DFT results

We ran DFT-r2SCAN on the L12 MnPt3 (111) surface (remark: on (111), C next to Mn, H to Mn and Pt) and found that its dissociation barrier of adsorbed CH4 (r2SCAN) is 1.35 eV, its r2SCAN activation energy for CH4 dissociation from the gas phase is 1.274 eV and its r²SCAN transition state energy for dissociative chemisorption of CH4 is 1.27 eV.
When CsF5K2Pd (space group P4/mbm) is calculated with r²SCAN+rVV10, the calculated energy band gap is 2.77 eV.
We ran r²SCAN+rVV10 on InScSe2 (space group R-3m) and found that its E_form is -1.36 eV per atom.
When Ga3GeK (space group I4mm) is calculated with r²SCAN+rVV10, the magnetic moment per atom is 0.00 μ_B/atom.
When quartz (silicon(IV) oxide) (space group P3_221) is calculated with DFT-r2SCAN, the calculated energy band gap is 6.59 eV. Experiment gives SiO2 (P3221) a band gap of 9.0 eV (quartz, approximate).
When PbFCl-type barium fluoride iodide is calculated with r²SCAN+rVV10, the density is 5.50 g cm⁻³, the energy above the lowest-energy combination of other phases is -72 meV per atom and the cohesive energy is 4.76 eV per atom. Experimentally, BaIF (P4/nmm) has a density of 5.45 g/cm³ (Eu-doped).
When GaPSZn (space group Pmm2) is calculated with r²SCAN+rVV10, the compression modulus is 82 GPa.
When the Cu2MgSe3SiTe (001) surface (space group Cm) is calculated with DFT-r2SCAN (remark: may be polar), the surface formation energy is 0.82 J m-2.
When the AsB2Ir5Mg2 (110) surface (space group P4/mbm) (differently terminated) is calculated with DFT-r2SCAN, the surface formation energy is 1.51 J m-2.
We ran DFT-r2SCAN on C3A (space group R-3) and found that its V/N is 13.6 A^3/atom. Experimentally, Ca3Al2O6 (Pm-3m) has a volume of 13.43 Å³/atom (diffraction).
When the rock-salt hafnium(III) nitride (100) surface (space group Fm-3m) is calculated with the study of adsorption in HSE06 (starting from r²SCAN's structures), the E_ads of CO (HSE06) is -1.088 eV.
We ran DFT-r2SCAN on the (210) surface of NiPtSi2 (space group P21/m) (no spin) and found that its surface formation energy is 1.63 J m-2.
When the B2CaRh2 (111) surface (space group Fddd) is calculated with DFT-r2SCAN, the Ead of H using r²SCAN is -0.83 eV, the Ead of S using r²SCAN is -2.493 eV and the E_ads(H) − E_ads(S) (r2SCAN) is 1.66 eV.
When Cd30OSe6Te24 (space group Cm) (spin-unpolarized) is calculated with r²SCAN+rVV10, the E_form is -0.54 eV per atom.
When Ca2Ga3 (space group Immm) is calculated with DFT-r2SCAN, the magnetic moment per atom is 0.00 μ_B/atom.
When CaSiO3 (space group P21/c) is calculated with DFT-r2SCAN, the E_form is -3.25 eV per atom. In the lab, CaSiO3 (phase not stated) shows a formation enthalpy of -378.6 kcal/mol (298 K).